Computed values

crystal  symmetry  case  method  remark  ω_max(Γ) [cm^-1]  experiment
MoWS4  P-6m2  -2% biaxial strain in the (0001) plane  PBE+D3(BJ)  without LO-TO splitting  475  -
MoSn2  P6222  -  PBEsol  without LO-TO splitting  214  -
Sn2SeO3  R-3m  -  SevenNet-l3i5 (machine-learned potential)  without LO-TO splitting  530  -
ordered Cd2Ge0.5Si0.5O4  No. 82  -  MACE-MPA-0 (machine-learned potential)  without LO-TO splitting  807  -
B2NAs  P-4m2  -  LDA  without LO-TO splitting  850  -
WNbIr2O8  No. 47  -  MACE-MPA-0 (machine-learned potential)  without LO-TO splitting  634  -
PbSnTe2  No. 166  -  PBEsol  without LO-TO splitting  110  Pb0.5Sn0.5Te (alloy, cubic rocksalt, Fm-3m): highest zone-centre phonon 29.04 cm⁻¹ (5 K, inelastic neutron scattering)
ScAlGaN3  No. 8  -  SevenNet-l3i5 (machine-learned potential)  without LO-TO splitting  710  -
NiAs-type NiTe  -  -  r2SCAN  without LO-TO splitting  192  -
Ga5Al3Se8  P3m1  +1% biaxial strain in the (0001) plane  PBE+D3(BJ)  without LO-TO splitting  408  -
antifluorite Mg2Sn  No. 225  -  r2SCAN  without LO-TO splitting  228  highest zone-centre phonon 221 cm⁻¹ (antifluorite, ceramic, 300 K, Raman spectroscopy)
NbZrTi2O8  No. 119  -  MACE-MPA-0 (machine-learned potential)  without LO-TO splitting  875  -
Nb2Zr3Al  No. 155  -  PET-OMat-S (machine-learned potential)  without LO-TO splitting  295  -
V2AsPO8  No. 82  -  MACE-MPA-0 (machine-learned potential)  without LO-TO splitting  1070  -
Ti4AgCu3  No. 38  -  PET-MAD-S 1.6 (machine-learned potential)  without LO-TO splitting  312  -
Pb2HfZrO6  P4/mmm  -  PBEsol  without LO-TO splitting  758  -
WSiC2  No. 186  (0001) biaxial strain, ε = +1.5%  PBE  without LO-TO splitting  725  -
GeSi11  No. 8  -  GFN1-xTB (tight binding)  without LO-TO splitting  442  -
anti-NiAs-type NbN  -  (10-10) biaxial strain, ε = -1%  PBEsol  without LO-TO splitting  680  -
cubic BaTiO3  Pm-3m  -1.6% biaxial strain in the (001) plane  PBEsol  without LO-TO splitting  493  unstrained BaTiO3 (P4mm): highest zone-centre phonon 515 cm⁻¹ (single crystal, Raman)
CoAgAl  P3m1  -  SevenNet-0 (machine-learned potential)  without LO-TO splitting  400  -
ScBCO  -  atomically thin sheet, same cell size and shape as InBCO  PET-OMat-S (machine-learned potential)  without LO-TO splitting  750  -
ordered Ge0.375Si0.625  No. 38  uniaxial strain ∥ [010]: -2.4%, transverse dimensions constant  SevenNet-l3i5 (machine-learned potential)  without LO-TO splitting  446  -
ordered PbGe0.5Sn0.5  No. 160  -  PET-MAD-S 1.6 (machine-learned potential)  without LO-TO splitting  182  -